Simulation summary

| crystal | space group | case | theory | remark | result | expt. |
|---|---|---|---|---|---|---|
| Ti3Ta3Ru4Cu2 | P-3m1 | +2.4% biaxial strain in the (0001) plane | PBE | doubtful: the average over energy may be far from the value at the Fermi level itself, and can even change the other way | density of states within about 0.4 eV of the Fermi energy 0.666 states/eV per atom | - |
| VTi3Si2Ge2 | Pm | ε_biax = +1.2% in the (010) plane | vdW-DF-cx | - | volume per atom 15 Å^3/atom | - |
| TiHfSi | P6_3/mmc | +2.4% (0001) biaxial strain, out-of-plane dimension fixed | PET-OMAD-S (machine-learned potential) | - | min. optical phonon freq. at Γ (imag. as negative) 102.2 cm^-1 | - |
| NaFeAs | P4/nmm | -1% uniaxial strain parallel to [001] | PBE | doubtful; without LO-TO splitting | highest Γ-point phonon frequency 297 cm^-1 | unstrained NaFeAs (P4/nmm): highest zone-centre phonon 281 cm⁻¹ (single crystal, polarised Raman scattering) |